Relaxed structures from a DFT study of 2H-MoS2 (P63/mmc) with Os on 4.17% of the Mo sites (7.7×10²⁰ cm⁻³); bulk layered crystal, periodic array of neutral dopants, at the undoped r2SCAN+rVV10 lattice

They can include metastable forms, forms that only their symmetry keeps from distorting, and reference structures, such as a clean host or a free molecule. Many lattices were held, and may come from another functional.

A doped cell (23 Mo, 1 Os and 48 S atoms), relaxed in r2SCAN+rVV10 on the undoped crystal's lattice:
72
Lattice="0 10.9923 0 -9.5196 5.4962 0 0 0 12.4361" pbc="T T T"
S -6.35 3.686 1.544
S -3.182 3.69 1.544
S -4.745 6.433 1.538
S -1.579 6.434 1.535
S -6.338 9.187 1.544
S -3.17 9.183 1.544
S 0 9.182 1.549
S -7.941 11.93 1.535
S -4.775 11.93 1.538
S -1.608 0.941 1.553
S 0 3.604 1.607
S -7.912 6.437 1.553
Os 0 1.726 3.104
Mo -3.222 1.868 3.103
Mo -7.925 4.6 3.104
Mo -4.763 4.607 3.103
Mo -1.622 4.627 3.103
Mo -3.161 7.345 3.103
Mo 0 7.345 3.103
Mo -6.297 7.365 3.103
Mo -7.897 10.123 3.103
Mo -4.757 10.103 3.103
Mo -1.594 10.096 3.104
Mo -6.359 12.841 3.103
S 0 3.604 4.601
S -1.609 0.941 4.655
S -6.349 3.686 4.663
S -3.182 3.69 4.663
S -7.911 6.438 4.655
S -4.745 6.433 4.668
S -1.579 6.434 4.672
S -6.337 9.187 4.663
S -3.17 9.182 4.663
S 0 9.182 4.659
S -7.941 11.93 4.672
S -4.775 11.93 4.668
S 0 1.824 7.771
S -4.76 4.573 7.771
S -1.586 4.572 7.771
S -6.347 7.32 7.771
S -3.173 7.321 7.772
S 0 7.321 7.771
S -7.934 10.068 7.771
S -4.76 10.069 7.771
S -1.587 10.069 7.77
S -6.347 12.817 7.772
S -3.173 12.816 7.771
S -7.933 15.565 7.77
Mo -3.173 3.656 9.33
Mo 0 3.655 9.33
Mo -7.934 6.404 9.33
Mo -4.76 6.405 9.33
Mo -1.586 6.404 9.33
Mo -6.347 9.152 9.33
Mo -3.173 9.153 9.33
Mo 0 9.154 9.33
Mo -7.934 11.9 9.33
Mo -4.76 11.901 9.33
Mo -1.586 11.9 9.33
Mo -6.347 14.649 9.33
S 0 1.823 10.888
S -4.76 4.573 10.888
S -1.586 4.572 10.889
S -6.347 7.32 10.888
S -3.173 7.321 10.887
S 0 7.321 10.887
S -7.934 10.068 10.889
S -4.76 10.069 10.888
S -1.587 10.069 10.889
S -6.347 12.817 10.887
S -3.173 12.816 10.888
S -7.933 15.565 10.889

A doped cell (23 Mo, 1 Os and 48 S atoms, net moment 1.8 μB), relaxed in r2SCAN+rVV10 on the undoped crystal's lattice:
72
Lattice="0 10.9923 0 -9.5196 5.4962 0 0 0 12.4361" pbc="T T T"
S -6.343 3.662 1.544
S -4.757 6.41 1.544
S -1.587 6.416 1.544
S -3.176 9.159 1.544
S -7.933 11.912 1.544
S -4.763 11.907 1.544
S -1.574 0.923 1.574
S 0 3.65 1.574
S -3.179 3.667 1.55
S -7.946 6.419 1.574
S -6.341 9.163 1.55
S 0 9.154 1.55
Os 0 1.832 3.109
Mo -4.764 4.582 3.109
Mo -1.611 4.603 3.109
Mo -6.315 7.338 3.109
Mo -3.173 7.328 3.109
Mo 0 7.324 3.109
Mo -1.594 10.044 3.109
Mo -7.909 10.099 3.109
Mo -4.756 10.079 3.109
Mo -6.346 12.824 3.109
Mo -3.205 12.834 3.109
Mo -7.925 15.54 3.109
S -1.574 0.923 4.644
S 0 3.65 4.644
S -7.946 6.419 4.644
S -6.343 3.662 4.674
S -3.179 3.667 4.668
S -4.757 6.41 4.674
S -1.587 6.416 4.674
S -6.341 9.163 4.668
S -3.176 9.159 4.674
S 0 9.154 4.668
S -7.933 11.912 4.674
S -4.763 11.907 4.674
S -3.172 1.832 7.768
S 0 1.832 7.769
S -7.933 4.581 7.768
S -4.76 4.58 7.769
S -1.586 4.58 7.768
S -6.347 7.328 7.768
S -3.173 7.328 7.769
S 0 7.328 7.769
S -7.934 10.076 7.768
S -4.76 10.076 7.769
S -1.587 10.077 7.768
S -6.346 12.824 7.769
Mo -1.586 0.916 9.327
Mo -6.347 3.665 9.327
Mo -3.172 3.664 9.327
Mo 0 3.663 9.327
Mo -7.934 6.413 9.327
Mo -4.76 6.412 9.327
Mo -1.586 6.412 9.327
Mo -6.347 9.16 9.327
Mo -3.173 9.161 9.327
Mo 0 9.161 9.327
Mo -7.933 11.908 9.327
Mo -4.759 11.908 9.327
S -3.172 1.832 10.886
S 0 1.832 10.885
S -7.933 4.581 10.886
S -4.76 4.58 10.885
S -1.586 4.58 10.886
S -6.347 7.328 10.886
S -3.173 7.328 10.885
S 0 7.328 10.885
S -7.934 10.076 10.886
S -4.76 10.076 10.885
S -1.587 10.077 10.886
S -6.346 12.824 10.885

A doped cell (23 Mo, 1 Os and 48 S atoms), relaxed in r2SCAN+rVV10 on the undoped crystal's lattice:
72
Lattice="0 10.9923 0 -9.5196 5.4962 0 0 0 12.4361" pbc="T T T"
S -6.322 3.649 1.53
S -4.796 6.404 1.546
S -3.183 9.145 1.53
S -9.512 9.268 1.496
S -4.709 11.9 1.547
S -9.513 14.599 1.54
S -1.466 0.911 1.621
S -3.161 3.656 1.554
S -8.038 6.408 1.62
S -1.61 6.424 1.552
S -6.344 9.153 1.554
S -7.895 11.92 1.552
Mo -3.132 1.821 3.107
Mo -4.763 4.576 3.107
Mo -1.57 4.605 3.107
Mo -6.373 7.318 3.107
Mo -3.211 7.331 3.108
Os -9.512 7.596 3.108
Mo -1.573 9.959 3.108
Mo -7.935 10.102 3.107
Mo -4.742 10.072 3.108
Mo -9.513 12.804 3.107
Mo -6.294 12.827 3.107
Mo -7.932 15.456 3.107
S -1.466 0.911 4.594
S -8.038 6.407 4.594
S -6.322 3.65 4.685
S -3.161 3.656 4.661
S -4.796 6.404 4.668
S -1.61 6.424 4.663
S -3.183 9.145 4.685
S -6.344 9.153 4.66
S -9.512 9.268 4.719
S -7.895 11.92 4.663
S -4.709 11.9 4.669
S -9.512 14.6 4.675
S -3.171 1.838 7.766
S 0 1.841 7.768
S -7.934 4.588 7.767
S -4.76 4.587 7.768
S -1.588 4.588 7.768
S -6.349 7.334 7.766
S -3.175 7.335 7.768
S 0 7.334 7.768
S -7.932 10.084 7.768
S -4.76 10.083 7.768
S -1.586 10.084 7.767
S -6.345 12.831 7.768
Mo -1.586 0.924 9.326
Mo -6.347 3.671 9.326
Mo -3.173 3.67 9.326
Mo 0 3.672 9.326
Mo -7.934 6.42 9.326
Mo -4.761 6.419 9.326
Mo -1.587 6.419 9.326
Mo -6.347 9.166 9.326
Mo -3.173 9.167 9.326
Mo 0 9.167 9.326
Mo -7.932 11.916 9.326
Mo -4.758 11.915 9.326
S -3.171 1.838 10.885
S 0 1.841 10.884
S -7.933 4.588 10.885
S -4.76 4.587 10.884
S -1.588 4.588 10.884
S -6.349 7.334 10.886
S -3.175 7.335 10.884
S 0 7.334 10.884
S -7.932 10.084 10.884
S -4.76 10.083 10.884
S -1.586 10.084 10.884
S -6.345 12.831 10.884
